DFT results

Within HSE06 hybrid DFT, TiBaO3 in Pm-3m (with the lattice vectors of SrTiO3) is found to have a calculated energy band gap of 3.32 eV. Experiment gives unstrained TiBaO3 (Pm-3m) a band gap of 3.41 eV (thermal gap from high-temperature equilibrium conductivity (above 600 C), conductivity minimum vs PO2).

Within GGA-PBE, ZnCdMgO3 in Imm2 is found to have a lowest Γ-point phonon frequency excluding acoustic modes (imaginary reported as negative) of 81.34 cm^-1.

Within PET-OMat-S (machine-learned potential), CoAl5 in P2/m is found to have a Hill shear modulus of 43.85 GPa and an E_Hill of 114.7 GPa.

Within HSE06@PBE, MgO in Pm-3n is found to have a calculated energy band gap of 4.45 eV. In experiments on MgO (Fm-3m), the band gap is 7.8 eV (direct).

Within DFT-LDA, a two-dimensional crystal of LaTe2I2 (with the lattice vectors of HfTe2I2) is found to have a CBM depth below vacuum of 5.17 eV.

Sn2GeSi7 in R3m (-1.5% biaxial strain in the (0001) plane) was studied in GFN1-xTB (tight binding), where its ΔE vs. the undeformed cell equals 4.091 meV atom⁻¹ and its average in-plane normal stress (+ tensile, − compressive) equals -1.673 GPa.

Within GGA-PBEsol, ordered TiSi0.75Ge0.25 in Pmmm ((010) biaxial strain, ε = -2%) is found to have an electronic DOS in a window of about ±0.4 eV centered on the Fermi energy of 0.631 states/eV per atom and an average in-plane normal stress (+ tensile, − compressive) of -4.752 GPa.

Cs2SiCl2F4 in I4/mmm ((110) biaxial strain, ε = -0.5%) was studied in r2SCAN meta-GGA, where its calculated direct gap Eg,dir equals 6.210 eV.

ordered In0.375Al0.625Sb in Cm ((010) biaxial strain, ε = +3%) was studied in GGA-PBEsol, where its lattice parameter along the a axis equals 29.99 Å, its lattice parameter b equals 4.380 Å, its unit-cell edge length c equals 7.916 Å, its D_calc equals 4.660 g cm⁻³, its mean NN distance equals 2.727 Å and its smallest first-neighbour distance of antimony equals 2.693 Å.

Within GGA-PBEsol, TiNi4SiO8 in F-43m is found to have an average electron effective mass of 1.74 m₀.

TiHf2O6 in P-3m1 (with the lattice vectors of Hf2ZrO6) was studied in optB88-vdW, where its average electron effective mass equals 2.36 m₀.

Within r2SCAN+D3(BJ)-ATM, beta-cristobalite-like CO2 is found to have a calculated direct gap Eg,dir of 8.971 eV.

Within PET-OMat-S (machine-learned potential), Ni6CSi2 in P-62m (remark: without LO-TO splitting) is found to have a highest-frequency Γ mode without LO–TO splitting of 511 cm^-1.

cubic Li3Bi in Fm-3m (-0.75% uniaxial strain along [111]) was studied in PBE+D3(BJ), where its direction-averaged hole mass mh (harmonic mean) equals 0.187 m₀, its ΔE vs. the undeformed cell equals 0.341 meV atom⁻¹ and its σ (uniaxial, tension positive) equals -0.807 GPa.

Within PBE+D3(BJ), WTaSe4 in P-6m2 (under uniaxial strain of +1.5% in the [11-20] direction, other dimensions fixed) is found to have a mean NN distance of 2.563 Å, a smallest first-neighbour distance of tantalum of 2.580 Å and a first-shell Ta bond distance (max.) of 2.589 Å.

ordered AlAs0.5Sb0.5 in R3m was studied in GGA-PBE, where its direction-averaged hole mass mh (harmonic mean) equals 0.206 m₀.

ordered CdS0.5Se0.5 in Pm (-0.5% uniaxial deformation along [100]) was studied in GGA-PBEsol, where its direction-averaged hole mass mh (harmonic mean) equals 0.233 m₀, its ΔE vs. the undeformed cell equals 0.133 meV atom⁻¹ and its σ (uniaxial, tension positive) equals -0.228 GPa.

AlInAsSb in R3m was studied in PET-MAD-S 1.6 (machine-learned potential), where its enthalpy of formation equals -0.30 eV/atom.

AlBN2 in P-4m2 (-1% biaxial strain in the (100) plane) was studied in r2SCAN meta-GGA, where its atomic volume equals 8.0 A^3/atom.

Within r2SCAN meta-GGA, SnMg2SiN4 in C2 (P = 4 GPa) is found to have a calculated energy band gap of 2.85 eV.

Ta2HfN3 in P-3m1 was studied in PET-OMat-S (machine-learned potential), where its bulk modulus B0 equals 288 GPa.

Within GGA-PBEsol, AgIn2F3 in P-3m1 (with the lattice vectors of Li2AgF3) is found to have an electronic DOS in a window of about ±0.2 eV centered on the Fermi energy of 0.111 states/eV per atom.

gamma-Si3N4 in Fd-3m was studied in revPBE (remark: doubtful: it includes the strain energy of another functional's geometry), where its enthalpy of formation equals -0.69 eV/atom. Experiment gives it a formation enthalpy of -776 kJ/mol (powder, oxide melt drop solution calorimetry).

Within r2SCAN meta-GGA, a two-dimensional crystal of TiSSe (+3% in-plane uniaxial strain perpendicular to the shortest lattice vector) is found to have a work function φ of 5.52 eV.